DFT results

Formula  Space group  System  Method  Remark  Result  experimental value
Cu2MnGeSe4  I-42m  -  DFT (LDA)  -  net magnetization 0.60 μ_B/atom  -
C2F6S  P21/m  at 1 GPa  DFT (LDA)  -  atomic volume 11.7 Å^3/atom  -
CaBi2SnO6  No. 146  -0.5% strain applied along the [11-20] axis  HSE12  -  calculated Eg 4.73 eV  -
Re2FeSn3  No. 65  with the lattice vectors of Mn2FeSn3  DFT-PBEsol  -  lowest ω_opt(Γ) (< 0 if imaginary) 49.00 1/cm  -
CdTlAs3O6  No. 146  -  DFT-PBEsol  -  calculated Eg 2.35 eV  -
TaW3  No. 123  -  HISS  -  lowest ω_opt(Γ) (< 0 if imaginary) 158.6 1/cm  -
SnHgSe2  No. 186  -  rVV10  -  formation energy from the elements -0.20 eV/atom  -
CaGaAlSe4  Cmcm  -  DFT-PBEsol  doubtful  hole conductivity effective mass (directional harmonic mean) 1.127 mₑ  -
Fe2PbO4  No. 227  -  SevenNet-0 (machine-learned potential)  not the ground state  polycrystalline longitudinal elastic wave velocity vl 4.327 km/s; isotropic aggregate VS 1.669 km/s; Debye temperature from elastic constants 237.2 K  -
MgH4O2Br2  C2/m  -  DFT-PBEsol  -  static dielectric constant ε0 5.3  -
Pb2ScNbO6  No. 123  -  DFT-r2SCAN  doubtful  electron band mass 0.47 mₑ  -
SiSe2  No. 136  -  MACE-MPA-0 (machine-learned potential)  -  atomic volume 23.5 Å^3/atom  SiSe2 (Ibam): volume 28.25 Å³/atom (diffraction)
HfPdAgZn  No. 216  -  DFT-PBEsol  -  stiffness matrix element C44 46.16 GPa; direction-averaged Drude plasma frequency 4.828 eV; product of resistivity and electron mean free path, averaged over directions 11.12 10⁻¹⁶ Ω m²; νH 0.425  -
Ti2MoAu  No. 225  -  DFT (LDA)  -  incompressibility 198 GPa  -
Cd4Zn2SeS3Te2  No. 5  -  PET-OMAD-S+D3(BJ) (machine-learned potential)  -  isotropic aggregate VS 1.126 km/s; Debye temperature from elastic constants 130.1 K  -
BaSrCl4  No. 166  -  DFT-PBEsol  -  incompressibility 36 GPa  -
Hg2SiSeS3  No. 1  -  PET-OMAD-S (machine-learned potential)  -  formation energy from the elements -0.38 eV/atom  -
BaMg3O4  No. 65  -  DFT-r2SCAN  doubtful: two programs disagree under PBEsol  calculated minimum direct band gap 3.069 eV  -
InAlP2  No. 122  (001) biaxial strain, ε = -3%  DFT-HSE06  -  calculated minimum direct band gap 2.473 eV; E_strained − E_unstrained 15.86 meV per atom; mean in-plane stress (negative in compression) -3.813 GPa  In0.5Al0.5P (zincblende random alloy, F-43m): smallest direct gap 2.6 eV (film, low-temperature optical absorption)
Lu3ScZn2In2  No. 107  -  DFT-r2SCAN  -  density of states N(E) averaged over approximately EF ± 0.4 eV 0.561 states/eV per atom; highest phonon frequency at q = 0 for the cell used in the calculation 203.8 1/cm; mixing energy relative to Sc2ZnIn and Lu2ZnIn in the P4/mmm structure 3.427 meV per atom  -
HfZr2GeO8  No. 35  -  DFT-HSE06  -  calculated minimum direct band gap 4.077 eV  -
CdZn3SeTe3  R3m  -  DFT-r2SCAN  -  atomic volume 28.6 Å^3/atom  -
Rh2ZnAl  Fm-3m  -  DFT (LDA)  -  density of states N(E) averaged over approximately EF ± 0.2 eV 0.273 states/eV per atom; mean Fermi speed 7.879 10⁵ m/s  -
Ti2MoAl  No. 131  -  PET-OMAD-S (machine-learned potential)  -  incompressibility 140 GPa  -